Computed values

B2 PtAl (space group Pm-3m), (110) surface, 8.7 Å film
functional: LDA
average DOS within approximately ±0.2 eV of the Fermi level: 0.361 states/eV per atom

orthorhombic SrH4O3 (space group Pmc2_1), free-standing 2D crystal, 1 layer
functional: revPBE+D3(BJ)
hole effective mass mh* harmonically averaged over directions: 1.352 m_e

PtTe2 (space group P-3m1), (10-10) surface, 3.5 Å film
functional: PBE
remark: doubtful: it includes the strain energy of another functional's geometry
surface energy: 0.24 J/m2

rhombohedral TiNbC2 (titanium niobium carbide) (space group R-3m), (10-10) facet, 5.4 Å film
functional: PBE
average DOS within approximately ±0.2 eV of the Fermi level: 0.635 states/eV per atom

trigonal Co2Ni intermetallic (space group P-3m1)
functional: r2SCAN
average DOS within approximately ±0.2 eV of the Fermi level: 0.818 states/eV per atom
Fermi-surface average of vF: 3.734 10⁵ m/s
DOS spin polarization near EF: -68.41 %
largest single-site spin moment (m_max): 1.825 μ_B

monoclinic ordered In0.4Ga0.2Al0.4N (space group Cm)
functional: PBEsol
D_calc: 5.648 g cm⁻³
average nearest-neighbor distance ⟨dNN⟩: 1.945 Å
unit cell dimension a: 10.93 Å
cell length b: 3.264 Å
lattice constant c: 8.037 Å
interaxial angle β in the conventional cell: 119.8 degrees

orthorhombic In3PAsSb(010) surface (space group Imm2), 6.6 Å film
functional: HSE06
IP: 5.06 eV

trigonal ordered Hf0.2Ti0.8Se2 (space group P-3m1)
functional: LDA
average DOS within approximately ±0.4 eV of the Fermi level: 0.318 states/eV per atom

alpha-Sn (space group Fd-3m)
functional: LDA
K0: 46 GPa
experiment: bulk modulus = 42.5 GPa (semiconducting form)

cubic Ag6SbAsO8 (space group P23)
functional: SevenNet-0 (machine-learned potential)
K0: 70 GPa

orthorhombic ordered Ga0.5Al0.5Sb0.25As0.75 (space group Fmm2)
functional: PET-MAD-S 1.6 (machine-learned potential)
G_VRH: 36.97 GPa
Hill-averaged Young's modulus: 92.72 GPa
highest Γ-point phonon frequency of the simulation cell: 358.0 cm⁻¹
enthalpy of mixing ΔH_mix from the P-4m2 end members GaAlSb2 and GaAlAs2: 19.48 meV atom⁻¹

orthorhombic TiVO4 (titanium vanadium oxide) (space group Cmmm), (010) facet, 9.8 Å film
functional: AM05
remark: doubtful: it includes the strain energy of another functional's geometry
surface energy: 0.53 J/m2

trigonal Al2Ga4P3As3 (space group P3m1), Ge(P) center (site 3 of 3), 1 in 9
functional: r2SCAN
remark: doubtful
net spin magnetic moment per cell: 0.250 μ_B
largest single-site spin moment (m_max): 0.036 μ_B

rhombohedral MoS2, free-standing 2D crystal, 3 layers
functional: non-SCC DFTB+LJ (tight binding)
theoretical lowest direct band-gap energy E_dir: 2.101 eV

pyrite-type CdS2, Br(S) center, 1 in 16
functional: PBEsol
remark: doubtful
net spin magnetic moment per cell: 1 μ_B

orthorhombic Ta2O5 (tantalum oxide) (space group Cmmm), N(O) center (site 1 of 3), 1 in 20
functional: r2SCAN
remark: doubtful
theoretical largest spacing between adjacent energy levels near the Fermi level: 1.233 eV
experiment: undoped Ta2O5 (orthorhombic): band gap = 4.1 eV

ordered Bi2S1.5Se1.5, free-standing 2D crystal
functional: rVV10
unit cell dimension a: 4.112 Å
cell length b: 11.36 Å
average nearest-neighbor distance ⟨dNN⟩: 2.757 Å
distance between the outermost atomic planes: 11.22 Å
average nearest-neighbor distance around Bi (CN = 3): 2.790 Å

InTe (space group C2/m), (010) surface, 6.7 Å film
functional: HSEsol
remark: doubtful: the step to a band edge, which was taken from another method's bands, may not hold here
theoretical lowest direct band-gap energy E_dir: 0.757 eV
experiment: bulk InTe (I4/mcm): band gap = 0.22 eV (polycrystal, optical absorption)

monoclinic YScTa2O8 (yttrium scandium tantalum oxide) (space group P2)
functional: SevenNet-0 (machine-learned potential)
transverse elastic wave velocity in the polycrystal: 2.805 km/s
elastic-constant Debye temperature TD: 402.5 K

monoclinic TaNbO5 (tantalum niobium oxide) (space group Pm), neutral Li(i) center, 28-atom cell
functional: PBE
theoretical largest spacing between adjacent energy levels near the Fermi level: 1.883 eV
theoretical highest occupied to lowest unoccupied eigenvalue gap: 0.000 eV

wurtzite InAs(10-10) surface (space group P6_3mc), 11.3 Å film
functional: PBE
EA: 4.35 eV
experiment: InAs (cubic, F-43m): electron affinity = 4.9 eV

tetragonal In2Ba4S5Te2(100) surface (space group P4/mbm), 4.2 Å film
functional: PBE
theoretical Eg: 1.64 eV

simple cubic Ge (space group Pm-3m), (001) surface, 13.5 Å film
functional: MACE-MPA-0 (machine-learned potential)
surface energy: 0.41 J/m2
experiment: Ge (Fd-3m): surface energy = 1.06 J/m² ({111} implied)

monoclinic InScSi2O7 (space group C2), neutral In(i) center, 33-atom cell
functional: PBEsol
largest atomic shift in the host crystal: 0.722 Å

orthorhombic TeO3(100) surface (space group Pnma), 5.3 Å film
functional: PBE
EA: 7.60 eV

Li6SbBi (space group R-3m), Ge substituting for Bi, under -0.5% of biaxial strain in the (0001) plane ({111} on the underlying cubic axes), 1 in 4
functional: SevenNet-0 (machine-learned potential)
substitution energy E_sub: 0.79 eV

K2Ga3 (space group I4/mmm)
functional: LDA
unit cell dimension a: 5.985 Å
lattice constant c: 14.16 Å
experiment: a = 6.138, c = 14.815 Å (X-ray diffraction)

trigonal ordered W0.75Mo0.25N (space group P3m1), neutral V(W) center (site 3 of 3), 32-atom cell
functional: PBE
average outward breathing displacement of the defect's nearest neighbours: -0.002 Å
largest atomic shift in the host crystal: 0.172 Å

trigonal Sc2InN3 (scandium indium nitride) (space group P-3m1), (10-10) facet, 8.4 Å film
functional: PBEsol
EA: 3.46 eV

ThCr2Si2-type Ir2LaSi2
functional: r2SCAN
average DOS within approximately ±0.2 eV of the Fermi level: 0.331 states/eV per atom

ThCr2Si2-type Ru2BaAs2, Si(As) center, 1 in 10
functional: r2SCAN
average DOS within approximately ±0.4 eV of the Fermi level: 0.375 states/eV per atom

elpasolite YNaCs2F6
functional: HSE06@PBE
theoretical largest spacing between adjacent energy levels near the Fermi level: 9.410 eV
theoretical highest occupied to lowest unoccupied eigenvalue gap: 9.410 eV